Ge3Br2I4 (space group P-3m1), neutral I vacancy (VI) (site 1 of 2), 36-atom simulation cell, with respect to the elemental phases by rev-vdW-DF2 -> formation energy E_f 2.60 eV
(010)-oriented Li2ScBiS4 surface (space group C2/m), thickness t = 9.5 Å by SCAN -> VBM depth below vacuum 5.34 eV
TaWS2Se2 (space group P3m1), Br on the Se site (BrSe) (next to 3 W), on 1 of 8 sublattice sites by DFT-r2SCAN (remark: doubtful: it includes the strain energy of another functional's geometry) -> ΔE_sub 1.04 eV
WAl4 (space group I4/m) by rSCAN -> electronic density of states near the Fermi level (within about 0.4 eV) 0.427 states/eV per atom
GeTiO3 (space group R-3), freestanding sheet, number of layers: 1 by DFT (LDA) -> CBM depth below vacuum 4.18 eV
alpha-cristobalite-like CO2 (space group P41212) by DFT (LDA) -> cell volume per atom 7.3 Å³/atom [experiment: CO2 (Pa-3): volume 14.82 Å³/atom (150 K, diffraction)]
ordered Hf0.25Zr0.25Ti0.5W2 (space group P3m1), neutral Ti vacancy (VTi) (next to 1 Hf, 3 Ti and 12 W), 36-atom simulation cell, with respect to the elemental phases by DFT-PBE -> formation energy E_f 5.57 eV
(11-20)-oriented ordered Sc0.5Ga0.5N surface (space group P3m1), thickness t = 6.8 Å by DFT-PBEsol (remark: doubtful: it includes the strain energy of another functional's geometry) -> specific surface energy 1.53 J m⁻²
Mg6Zn2BN (space group #123), neutral boron antisite on the zinc site, 40-atom cell by DFT-PBEsol -> electronic density of states near the Fermi level (within about 0.4 eV) 0.323 states/eV per atom
Cs2AgBiIBr5 (space group I4mm) by DFT-PBEsol -> one-third of the trace of the high-frequency dielectric tensor 5.762, orientationally averaged refractive index in the long-wavelength limit 2.400
NbRu2Al (space group Fm-3m) by DFT-PBEsol -> electronic density of states near the Fermi level (within about 0.4 eV) 0.119 states/eV per atom
(010)-oriented Al2In2BP5 surface (space group Cm), thickness t = 5.8 Å by PET-OMat-S (machine-learned potential) -> specific surface energy 0.69 J m⁻²